Calculated properties

DFT (r2SCAN) predicts that a (111) thin film of GdPt3 (about 9 Å thick, with zirconium in place of the outermost gadolinium) has a work function Φ of 5.1 eV.
DFT-PBEsol gives trigonal TiWTaC3 (P3m1) a theoretical electronic band gap of 0.0 eV.
PET-OMat-S (machine-learned potential) predicts that a neutral V(Li) center in tetragonal Li2HgI4 (P-42m) (28-atom supercell, referenced to the pure elements) has a formation enthalpy of 3.0 eV.
DFT (r2SCAN) predicts that a sheet of GeBiSbTe4 (Cm) (1 layer) (remark: doubtful: it includes the strain energy of another functional's geometry) has a ΔHf of -0.1 eV atom⁻¹.
optB86b-vdW gives the (100) surface plane of tetragonal cesium superoxide (6.7-Å-thick slab) (remark: doubtful: it includes the strain energy of another functional's geometry) a surface formation energy of 0.3 J/m².
MACE-MPA-0 (machine-learned potential) gives monoclinic ZrGe2Si3N8 (Pm) a ΔHf of -0.7 eV atom⁻¹.
HSE06@PBE predicts that a neutral V(Br) center in vacancy-ordered double perovskite cesium hexabromoplatinate (Fm-3m) (supercell size: 36 atoms) has a theoretical largest spacing between adjacent energy levels near the Fermi level of 1.511 eV, a theoretical energy of the lowest unoccupied state relative to the highest occupied state of 1.511 eV, a cell spin magnetic moment of 1 μB and a largest atomic spin magnetic moment of 0.420 μB. As measured, undoped Cs2PtBr6 (Fm-3m) has an optical gap of 1.88 eV (powder).
DFT-PBEsol gives the (0001) surface of 4H-Ge (P63/mmc) (19.7 Å film, hydrogen-capped) a film thickness t between the outermost non-hydrogen atom centers of 17.11 Å and a minimum pair distance r_min (H atoms omitted) of 2.442 Å.
DFT-PBEsol gives the (11-20) surface plane of trigonal InGaAlAs3 (P3m1) (8.2-Å-thick slab) an IP of 5.1 eV.
DFT-PBEsol gives rhombohedral GaSc2AlO6 (R3) a calculated density of 4.600 g/cm^3, an average distance from each atom to its closest neighbor of 1.938 Å, a cell parameter a of 5.123 Å, a c-axis length of 13.47 Å, a mean nearest-neighbour (NN) distance of aluminum for a coordination number of 6 of 1.932 Å and a mean nearest-neighbour (NN) distance of scandium for a coordination number of 6 of 2.118 Å.
DFT-PBEsol predicts that a neutral V(C) center (3-fold site) in rhombohedral WSiC2 (R3m) (supercell size: 28 atoms) has a density of states N(E) averaged over approximately EF ± 0.4 eV of 0.332 states/eV per atom.
PET-MAD-S 1.6 (machine-learned potential) gives TaWO3 (Cm) a Debye characteristic temperature from elastic data of 449.9 K.
HSE06@PBE predicts that HfSSe (P3m1) has a theoretical lowest direct bandgap of 2.532 eV.
DFT-PBE gives Sn2PbMg3Se6 (C2/m) a calculated density of 5.511 g/cm^3, an average distance from each atom to its closest neighbor of 2.848 Å, a cell parameter a of 7.119 Å, a lattice parameter b of 12.33 Å, a c-axis length of 7.208 Å and a lattice angle β of the conventional cell of 109.2 deg.
HSE06@PBE predicts that the (10-10) surface plane of wurtzite magnesium telluride (4.0-Å-thick slab) has a theoretical electronic band gap of 3.6 eV. Experiment gives bulk MgTe (β, wurtzite, P63mc) a band gap of 3.49 eV (direct).
DFT-PBEsol gives an As(P) center in rhombohedral Na4HgP2 (R-3m) (site fraction 1/8) a substitutional energy of -0.1 eV.
DFT-PBE gives the (010) surface plane of orthorhombic tantalum(V) oxide (Pmmn) (6.5-Å-thick slab) (remark: doubtful: it includes the strain energy of another functional's geometry) a surface formation energy of 0.6 J/m².
PBE+D3(BJ) predicts that a 2D form of 3R-MoSSe (R3m) (1 monolayer) (remark: doubtful) has an IP of 6.0 eV.
DFT-PBEsol gives a neutral Cr(Cu) center in rhombohedral copper chromium disulfide (R3m) (supercell size: 28 atoms) an average outward breathing displacement of the defect's nearest neighbours of 0.004 Å and a largest displacement of a host atom of 0.059 Å.
PET-MAD-S 1.6 (machine-learned potential) predicts that orthorhombic ScInAlGaN4 (Imma) has a volume of 10 A^3/atom.
PBE0 gives orthorhombic TaSbNbAsO10 (Amm2) a theoretical electronic band gap of 4.8 eV.
r2SCAN0 predicts that tetragonal B3P2As (I-4m2) has a theoretical largest spacing between adjacent energy levels near the Fermi level of 2.616 eV and a theoretical energy of the lowest unoccupied state relative to the highest occupied state of 2.616 eV.
DFT (LDA) gives the (100) surface of BaTa2O6 (Pbam) (6.1 Å film) (remark: doubtful: it includes the strain energy of another functional's geometry) a surface formation energy of 1.1 J/m².
DFT-PBEsol gives the (110) surface plane of C1b NiMnSb (6.2-Å-thick slab) a density of states N(E) averaged over approximately EF ± 0.2 eV of 0.394 states/eV per atom and a largest atomic spin magnetic moment of 3.752 μB.